Simulation summary

1. Ta2Pb2O7 [R-3m, rhombohedral]: DFT-r2SCAN energy of formation -2.47 eV/atom
2. Bi3Y4CsTe2 [R-3m, rhombohedral]: r2SCAN+rVV10 energy of formation -1.35 eV/atom
3. VK3O4 [P213, cubic]: r2SCAN+U energy of formation -2.30 eV/atom
4. SnIn2S4 [Pnma, orthorhombic]: DFT-r2SCAN energy of formation -0.66 eV/atom
5. W8Sr16O39S [P1, triclinic]: DFT-r2SCAN energy of formation -2.90 eV/atom
6. LuAu3Sc2O6 [P63/mcm]: DFT-r2SCAN energy of formation -2.42 eV/atom
7. GaNaTe2 [I-42d, tetragonal]: r2SCAN+rVV10 energy of formation -0.69 eV/atom
8. RuMgSi [Pnma, orthorhombic]: DFT-r2SCAN energy of formation -0.52 eV/atom
9. Cu9O10 [C2/m]: r2SCAN+U+rVV10 energy of formation -0.72 eV/atom
10. IrSb3 [Im-3]: r2SCAN+rVV10 energy of formation -0.39 eV/atom; vs experiment: formation enthalpy = -182 kJ/mol (powder, high-temperature direct synthesis calorimetry)
11. In4Se5S [I-4m2, tetragonal]: r2SCAN+rVV10 energy of formation -0.67 eV/atom
12. Pb2Na2TeSe2 [R-3m, rhombohedral]: DFT-r2SCAN energy of formation -0.86 eV/atom